First-principles data

Compound, Space group, Case, Theory, Remark, Result, measured
ordered Mg₀.₅Zn₀.₅Te₀.₅Se₀.₅, R3m, -, DFT (r2SCAN), -, r2SCAN electronic dielectric constant 5.88, -
EuCo₅P₃, Cmcm, -, DFT (r2SCAN), -, mean atomic volume 12.8 Å³/atom, -
ordered Ag₂Te₀.₅Se₂.₅, I4/m, -, DFT (r2SCAN), -, magnetization M 0.00 Bohr magnetons per atom, -
ZnBeS2, I-42d, -, hybrid DFT (HSE06), -, computed electronic band gap 4.12 eV, -
HfGaSb, P4/nmm, (001) face, r2SCAN+rVV10, -, γ_surf 0.78 J/m2, -
ZnBe₃Te₄, P3m1, neutral point defect V_Zn, r2SCAN+rVV10, -, change in net spin moment caused by a single vacancy 0.00 μ_B, -
Cs₄Pt₃O₃(TeO₃)₂, P31m, -, hybrid DFT (HSE06), -, computed electronic band gap 2.25 eV, -
IrS₂ (iridium disulphide), Pnma, -, r2SCAN+rVV10, -, magnetization M 0.00 Bohr magnetons per atom, -
KLaTe2, R-3m, -, r2SCAN+rVV10, -, mean atomic volume 38.4 Å³/atom, volume 38.36 Å³/atom (diffraction)
Mg₂CdAs₂, Ibca, -, DFT (r2SCAN), -, mean atomic volume 24.2 Å³/atom, -
Ba8AcZn3Ta6O27, P-31m, -, DFT (r2SCAN), -, mean atomic volume 13.7 Å³/atom, -
Cr5S9, R-3m, -, DFT (r2SCAN), the magnetic order is undecided, magnetization M 0.66 Bohr magnetons per atom, -